## tetragonal Na2CsNbO4 in I-42m, #121, -1% biaxial strain in the (001) plane
DFT-PBEsol results
strain energy per atom: 1.126 meV atom⁻¹
average of the two in-plane principal stresses (tension taken as positive): -0.903 GPa

## orthorhombic TaSi in Pnma, #62, -1% uniaxial strain along [001]
DFT-r2SCAN results
lattice parameter a: 6.420 Å
b lattice parameter: 3.838 Å
c: 4.902 Å
density ρ: 11.49 g/cm^3
nearest-neighbor distance averaged over all atoms: 2.484 Å
shortest Ta–X distance (X in the first shell): 2.558 Å

## tetragonal CaRuGa2 in P4/mmm, #123
optB88-vdW results
ΔEf: -0.4 eV/atom

## tetragonal Cr4Ga in I4/m, #87
DFT (LDA) results
remark: without LO-TO splitting
ω_max(Γ): 351 1/cm

## cubic VRu2Hg in Fm-3m, #225, at 10 GPa
SCAN+rVV10 results
calculated energy band gap: 0.0 eV

## orthorhombic MgCdS2 in Pmmn, #59
PET-OMAD-S (machine-learned potential) results
ΔEf: -1.0 eV/atom

## W8NbMo in P-1
DFT-r2SCAN results
mean Nb–neighbor distance (8 nearest neighbors): 2.762 Å

## RePt8 in I4/mmm
DFT-PBEsol results
electronic DOS in a window of about ±0.2 eV centered on the Fermi energy: 1.249 states/eV per atom
polycrystalline shear modulus in the Voigt-Reuss-Hill approximation: 94.10 GPa
modulus of elasticity (Hill average): 255.4 GPa
second-order elastic constant C11: 413.5 GPa
second-order elastic constant C12: 223.0 GPa
second-order elastic constant C13: 251.9 GPa

## trigonal Ca2LaS3 in P-3m1, #164
PET-OMat-S (machine-learned potential) results
ΔEf: -2.1 eV/atom

## hexagonal strontium monoxide (SrO) in P6_3/mmc, #194
DFT-PBEsol results
softest optical mode frequency at q = 0 (negative if unstable): 124.7 1/cm
average κL at 300 K: 20.91 W/m-K
lattice thermal conductivity perpendicular to the c axis at 300 K: 16.47 W/m-K
lattice contribution to the c-axis thermal conductivity at 300 K: 29.79 W/m-K
mean κ_lat of the monoisotopic crystal at T = 300 K: 21.01 W/m-K
expt.: SrO (Fm-3m): thermal conductivity 10 W/(m K) (ceramic, 298 K), thermal conductivity 12 W/(m K) (300 K); SrO (rocksalt, Fm-3m): thermal conductivity 11 W/(m K) (270 K)

## IrCu3 in I4/mmm
WC results
electronic DOS in a window of about ±0.2 eV centered on the Fermi energy: 0.807 states/eV per atom
average vF: 2.376 10⁵ m/s

## rhombohedral FrFeF6 in R-3, #148
DFT (LDA) results
V/N: 15 Å3/atom

## tetragonal Ti4GaSi in I422, #97
BEEF-vdW results
electronic DOS in a window of about ±0.2 eV centered on the Fermi energy: 0.925 states/eV per atom

## trigonal HfTi2SiC4 in P3m1, #156
SevenNet-0 (machine-learned potential) results
remark: doubtful: it relaxed to a cell whose proportions differ from the given one's by over 8%
polycrystalline shear modulus in the Voigt-Reuss-Hill approximation: 41.75 GPa
modulus of elasticity (Hill average): 115.8 GPa
second-order elastic constant C11: 266.1 GPa
second-order elastic constant C12: 186.4 GPa
second-order elastic constant C13: 158.6 GPa
second-order elastic constant C33: 154.4 GPa

## tetragonal AgCd2InS4 in I-42m, #121, at 6 GPa
GW (G₀W₀@HSE06) results
calculated direct band gap: 2.107 eV

## tetragonal Au3Zn in P4/mmm, #123
DFT-PBEsol results
mean ρ0 × λ over crystal directions: 8.680 10⁻¹⁶ Ω m²
ρ0λ within the basal plane: 8.479 10⁻¹⁶ Ω m²
ρλ along the c-axis: 9.112 10⁻¹⁶ Ω m²
ν (Hill average): 0.433
longitudinal sound speed in the polycrystalline material: 3.352 km/s
isotropic aggregate VS: 1.155 km/s

## cubic LaAlCl6 in Fm-3m, #225
PET-MAD-S 1.6 (machine-learned potential) results
polycrystalline shear modulus in the Voigt-Reuss-Hill approximation: 14.31 GPa
modulus of elasticity (Hill average): 38.64 GPa
second-order elastic constant C11: 95.84 GPa
second-order elastic constant C12: 16.51 GPa
second-order elastic constant C44: 6.04 GPa
ν (Hill average): 0.350

## tetragonal TiPt2Cu in I4/mmm, #139
DFT-PBEsol results
bulk resistivity at room temperature: 9 μΩ·cm

## Mo2Ru3Ni in P-6m2
DFT (LDA) results
remark: doubtful: it includes the strain energy of another functional's geometry
ΔEf: 0.1 eV/atom

## hexagonal WTi4C5 in P-6m2, #187
DFT-HSE06 results
calculated energy band gap: 0.0 eV

## tetragonal Sc3ZrSb2 in P-4m2, #115
DFT-PBEsol results
softest optical mode frequency at q = 0 (negative if unstable): 89.79 1/cm
basal-plane resistivity due to electron-phonon scattering at 300 K: 35.54 μΩ·cm
300 K lattice-scattering resistivity along c: 104.3 μΩ·cm
dimensionless electron–phonon coupling λel-ph: 0.292
300 K electron mean free path: 4.404 nm

## SOCl2 in P21/m
PBEsol+D3(BJ) results
calculated direct band gap: 3.432 eV

## sinoite (disilicon dinitride oxide), -3% biaxial strain in the (010) plane
B3PW91 results
calculated energy band gap: 7.5 eV

## tetragonal SbSO in I4/mmm, #139, -2% uniaxial strain along [110]
r²SCAN+D3(BJ)-ATM+SOC results
calculated energy band gap: 0.0 eV

## tetragonal La3Ni2Au in P4/mmm, #123
DFT-PBEsol results
remark: without LO-TO splitting
ω_max(Γ): 116 1/cm

## monoclinic MgGaTlSe2Te2 in C2, #5, +4.5% shear strain between [001] and [010]
DFT-HSE06 results
nearest-neighbor distance averaged over all atoms: 2.554 Å
shortest Ga–X distance (X in the first shell): 2.431 Å
longest Ga–neighbour distance in the first coordination sphere: 2.640 Å

## tetragonal GaAl2BN4 in I-4, #82, at 6 GPa
PBEsol on HSE06 bands with spin–orbit coupling results
remark: doubtful
hole mobility μh along [001] at 300 K: 80.99 cm² V⁻¹ s⁻¹

## tetragonal Mg3SnS4 in P4/mmm, #123
vdW-DF results
ΔEf: -1.3 eV/atom

## tetragonal BaFe2PAs in I4mm, #107, +1.5% uniaxial strain along [100]
DFT-r2SCAN results
V/N: 19 Å3/atom

## rhombohedral LiFeZrSnO6 in R3, #146
OFR2 results
remark: not the ground state; doubtful: the cell isn't fully relaxed
calculated energy band gap: 1.0 eV

## tetragonal Sc2PdSi2 in P4/mbm, #127
WC results
V/N: 17 Å3/atom

## tetragonal Ni2HfGe2 in I4/mmm, #139
MACE-MPA-0 (machine-learned potential) results
second-order elastic constant C44: 63.40 GPa
ν (Hill average): 0.357
longitudinal sound speed in the polycrystalline material: 4.774 km/s
isotropic aggregate VS: 2.254 km/s
elastic-constant Debye temperature TD: 308.2 K